Computed values

We ran HSE06 hybrid DFT on rhombohedral LaBO3 (lanthanum borate) (space group R-3c) and found that its computed band gap is 6.3 eV.

We ran HSE06 hybrid DFT on monoclinic Nb3 O26 Sb1 Ti8 (space group P2/m) and found that its computed band gap is 3.7 eV.

When orthorhombic B4 C1 N3 Rb1 (space group Cmcm) is calculated with HSE06 hybrid DFT, the computed band gap is 2.3 eV.

When tetragonal Ge1 O4 Po1 (space group I41/amd) is calculated with HSE06 hybrid DFT, the computed band gap is 4.4 eV.

When tetragonal Br2 Cl14 Cs1 Mg5 Rb5 (space group I4mm) is calculated with r2SCAN+rVV10, the computed band gap is 4.5 eV.

When rhombohedral Li1 Mg1 O6 Sb1 Ti1 (space group R3) is calculated with r2SCAN meta-GGA, the computed band gap is 3.6 eV.

We ran r2SCAN+rVV10 on orthorhombic F3 O3 Re1 Zn1 (space group Pmn21) and found that its computed band gap is 3.6 eV.

We ran r2SCANh on tetragonal Be8 Mg8 P32 Pb1 Sn15 (space group I-4) and found that its computed band gap is 1.5 eV.

We ran HSE06 hybrid DFT on monoclinic Mo2 O8 Pt1 (space group P2/c) and found that its computed band gap is 2.4 eV.

We ran DFT (PBEsol) on Ti5CN3 (space group R3) and found that its computed band gap is 0.0 eV.

When Ag2HgSiO4 (space group I-4) is calculated with HSE06 hybrid DFT, the computed band gap is 0.9 eV.

When triclinic Al1 As2 Cs1 Se5 (space group P1) is calculated with DD-r2SCANH with spin-orbit coupling, the computed band gap is 2.7 eV.

When rhombohedral Ba1 N2 Ti1 (space group R3) is calculated with HSE06 hybrid DFT, the computed band gap is 1.8 eV.

We ran r2SCAN+rVV10 on Ba3SnP3 (space group P21/c) and found that its computed band gap is 1.0 eV.

When Cs4HfIn4SiP8 (space group I222) is calculated with HSE06 hybrid DFT, the computed band gap is 2.4 eV.

We ran HSE06 hybrid DFT on Lu3V8PO24 (space group P1) and found that its computed band gap is 2.5 eV.

We ran r2SCAN meta-GGA on hexagonal Li1 S7 Si1 Y3 (space group P63) and found that its computed band gap is 2.7 eV.

When triclinic Ca23 In1 O48 Pa1 W7 (space group P-1) is calculated with r2SCANh, the computed band gap is 4.1 eV.

When orthorhombic Cu1 O3 Ta1 (space group Pnma) is calculated with HSE06 hybrid DFT, the computed band gap is 2.1 eV. As measured, Cu1 O3 Ta1 (R-3c) has a band gap of 2.23 eV (powder, diffuse reflectance).

When tetragonal Ba3 K1 O10 Sn2 Ta1 (space group P4/nmm) is calculated with HSE06 hybrid DFT, the computed band gap is 3.6 eV.

When half-Heusler hafnium nickel tin is calculated with r2SCANh, the computed band gap is 0.8 eV. In the lab, it shows a band gap of 0.22 eV (half-Heusler, approximate, undoped).

We ran HSE06 hybrid DFT on monoclinic F4 Mg1 Sn1 (space group C2) and found that its computed band gap is 4.4 eV.

When NaCa3SiS3 (space group I-43m) is calculated with HSE06 hybrid DFT, the computed band gap is 2.4 eV.

When Al4Ge3O12 (space group C2/m) is calculated with r2SCAN meta-GGA, the computed band gap is 3.7 eV.

We ran HSE06 hybrid DFT on triclinic O5 Ru1 Sr1 (space group P-1) and found that its computed band gap is 2.1 eV.

When MgZnS2 (space group Pna21) is calculated with DD-RSH-CAM with spin-orbit coupling, the computed band gap is 4.9 eV.

We ran HSE06 hybrid DFT on Mg2C (space group Fm-3m) and found that its computed band gap is 1.4 eV.

We ran r2SCANh on triclinic Ir1 Nb7 O40 Re1 Ta7 (space group P1) and found that its computed band gap is 2.2 eV.

We ran r2SCAN meta-GGA on tetragonal Cd2 Cu4 Mn1 Ti6 (space group I4/mmm) and found that its computed band gap is 0.0 eV.

When orthorhombic Mg3(PO4)2 (tribasic magnesium phosphate) (space group Cmce) is calculated with HSE06 hybrid DFT, the computed band gap is 7.0 eV.

When Cs2MgBr2Cl2 (space group I4/mmm) is calculated with HSE06 hybrid DFT, the computed band gap is 5.2 eV.

We ran G0W0 with spin-orbit coupling on orthorhombic Bi2 O7 Sr2 (space group Imma) and found that its computed band gap is 1.9 eV.